DFT results

AM05 gives Sc2O3 (R-3c) a bulk elastic modulus of 182 GPa. Experiment gives Sc2O3 (Ia-3) a bulk modulus of 189 GPa (powder, equation of state). PET-MAD-S 1.6 (machine-learned potential) predicts that BaCa3Sn2Sb4 (C2) has a bulk elastic modulus of 40 GPa. hybrid DFT (HSE06) gives cubic NbRuCu₄ (F4̄3m, no. 216) a bulk elastic modulus of 197 GPa. DFT (PBEsol) predicts that MgLu2TiO6 (R-3) has a bulk elastic modulus of 124 GPa. DFT (r2SCAN) predicts that monoclinic GaSi₂GeC₃N (Pm, no. 6) has a bulk elastic modulus of 211 GPa. PET-MAD-S 1.6+D3(BJ) (machine-learned potential) predicts that tetragonal AgCuAl₂S₄ (I4̄2m, no. 121) has a bulk elastic modulus of 79 GPa. PET-OMat-S (machine-learned potential) gives orthorhombic CuHg₂AlSe₄ (Pmn2₁, no. 31) a bulk elastic modulus of 50 GPa. DFT (PBEsol) predicts that tetragonal MoFePtNi (I4̄m2, no. 119) has a bulk elastic modulus of 256 GPa. PET-MAD-S 1.6 (machine-learned potential) predicts that rhombohedral MgHg₂ZnTe₄ (R3m, no. 160) has a bulk elastic modulus of 40 GPa. PET-OMat-S+D3(BJ) (machine-learned potential) predicts that monoclinic Cs₂NaLi₂Br₅ (C2/m, no. 12) has a bulk elastic modulus of 16 GPa. hybrid DFT (HSE06) predicts that hexagonal ScCu₅ (P6/mmm, no. 191) has a bulk elastic modulus of 110 GPa. DFT (PBEsol) gives orthorhombic KRbAsOF₅ (Imm2, no. 44) a bulk elastic modulus of 19 GPa. MACE-MPA-0 (machine-learned potential) gives Zr5Ru4Cu (P4/mmm) a bulk elastic modulus of 163 GPa. PET-MAD-S 1.6 (machine-learned potential) predicts that hexagonal Ca₂Cu₃Ge (P6₃/mmc, no. 194) has a bulk elastic modulus of 69 GPa. SevenNet-l3i5 (machine-learned potential) predicts that triclinic Sc₃In₃Sb₂Te₄ (P1̄, no. 2) has a bulk elastic modulus of 33 GPa. hybrid DFT (HSE06) gives GaAl3AsPSb2 (Cm) a bulk elastic modulus of 66 GPa.